Simulation summary

[WC] CoCu intermetallic in P-6m2, +2% strain along [11-20], no Poisson relaxation: computed Eg = 0.0 eV
[HSEsol] chromium fluoride (Cr2F5) in C2/c, uniaxially strained by -2.25% along [010]: computed Eg = 2.1 eV
[PBEsol+U] Mg3Zn2CdS3Se3 in P31m, uniaxially strained by -2.4% along [0001]: computed Eg = 2.0 eV
[revPBE] Mo2Ru in Fm-3m: computed Eg = 0.0 eV
[r²SCAN] HfSiO4 in P2_1/c: computed Eg = 3.7 eV [experimental value: HfSiO4 (amorphous): band gap = 6.0 eV]
[GW (G0W0 from PBEsol)] scandium gallium aluminum nitride (ScGa2AlN4) in P-42m, +1% (001) biaxial strain: computed Eg = 3.7 eV
[HSE03] K3PS2Se2 in Fmm2: computed Eg = 3.0 eV
[r²SCAN+rVV10] BiSbTe3 in Pmc2_1: computed Eg = 0.5 eV
[rSCAN] SnSi3O8 in Fmm2, on the lattice of GeSi3O8: computed Eg = 4.1 eV
[GGA-PBEsol] In3As2Sb in P3m1, shear strain of +1.2% between the [1-100] and [0001] directions: computed Eg = 0.0 eV
[HSE03] ZnSnS2 in P-6m2: computed Eg = 0.9 eV
[HSE06@PBE] Mg2SnSiN4 in I-4: computed Eg = 3.2 eV
[LDA] β-Li3N, +2.25% (10-10) biaxial strain: computed Eg = 1.1 eV [experimental value: unstrained Li3N (P6/mmm): band gap = 2.2 eV (300 K)]
[PBE+D3] potassium silver indium fluoride (K2AgInF6) in Fm-3m: computed Eg = 1.5 eV
[GGA-PBE] zinc-blende GaAs in F-43m: computed Eg = 0.2 eV [experimental value: band gap = 1.42 eV (300 K, bulk)]
[HSE06@PBE] Cs3BiSbBr9 in P3m1, +2.25% shear strain between [11-20] and [1-100]: computed Eg = 2.7 eV
[r²SCAN] Ti3VO8 in Cmmm, started as Cmmm (form 1) (remark: doubtful: so small a gap may close between the k-points): computed Eg = 0.1 eV
[GGA-PBEsol] aluminum oxide (Al2O3) in R3m, -0.75% (0001) biaxial strain: computed Eg = 4.2 eV [experimental value: unstrained Al2O3 (phase not stated): band gap = 8.7 eV (approximate value)]
[SCAN] strontium barium titanium oxide (SrBaTi2O6) in Fm-3m: computed Eg = 2.2 eV [experimental value: Ba0.5Sr0.5TiO3 (alloy, Pm-3m): optical gap = 3.96 eV (film)]
[GGA-PBEsol] SiGe in R-3m, at the lattice parameters of SiSn: computed Eg = 0.0 eV [experimental value: Si0.5Ge0.5 (alloy, amorphous): optical gap = 1.43 eV (film, hydrogenated a-Si,Ge:H, about 50 at.% Ge, magnetron sputtered, Tauc plot)]
[HSE06@PBE] potassium silver selenide (K5AgSe3) in P-62m, -1.5% (0001) biaxial strain: computed Eg = 1.9 eV
[r²SCAN] MgZn2O3 in P63mc, at 12 GPa: computed Eg = 2.0 eV [experimental value: MgZn2O3 (alloy, P63mc): band gap = 3.99 eV (film, optical transmission)]
[GGA-PBEsol] NbAg5Sn2 in Pmm2: computed Eg = 0.0 eV
[HSE03] ZrPtSi in F-43m, -1.5% biaxial strain in the (001) plane: computed Eg = 1.5 eV